At the DFT (r2SCAN) level, a (106) slab of Y2Fe3CoSi4 (yttrium iron cobalt silicide) in #129 shows a WF of 3.94 eV.

According to r²SCAN+rVV10, NiCuAuSe (nickel copper gold selenide) in #139 has a theoretical density of 10.45 g/cm^3, an energy relative to the most stable decomposition products of 158 meV per atom, a crystal binding energy relative to isolated atoms of 3.94 eV/atom and a N(EF) of 0.39 per eV per atom.

Experiment gives BeO (P42/mnm) a density of 2.69 g/cm³ (beta, tetragonal). Experiment gives BeO (P63mc) a cohesive energy of 1170 kJ/mol, or 6.063 eV per atom (enthalpy of atomization). According to DFT (r2SCAN), β-BeO has a theoretical density of 2.92 g/cm^3 and a crystal binding energy relative to isolated atoms of 6.28 eV/atom.

At the DFT (r2SCAN) level, Ba10Ni5O17 in C2/m shows a formation energy from the elements of -2.23 eV/atom.

In the lab, AlGaO3 (alloy, R-3c) shows a band gap of 6.45 eV (film, XPS energy-loss onset). At the r²SCANh level, monoclinic AlGaO3 shows a calculated band-gap energy of 5.01 eV.

At the DFT (r2SCAN) level, GaH2Nb10Sn7V14 in #47 shows a site magnetic moment (max.) of 1.71 μB.

At the r²SCAN+U level, NbV2O6 (niobium vanadium oxide) in #29 (remark: the magnetic order is undecided) shows a site magnetic moment (max.) of 1.48 μB, a saturation magnetisation μ_0M_s of 0.00 T and a ferromagnetic stabilization energy relative to the lowest competing magnetic order of -1 meV per magnetic atom.

According to hybrid DFT (HSE06), PS4Y in #14 has a calculated band-gap energy of 3.45 eV.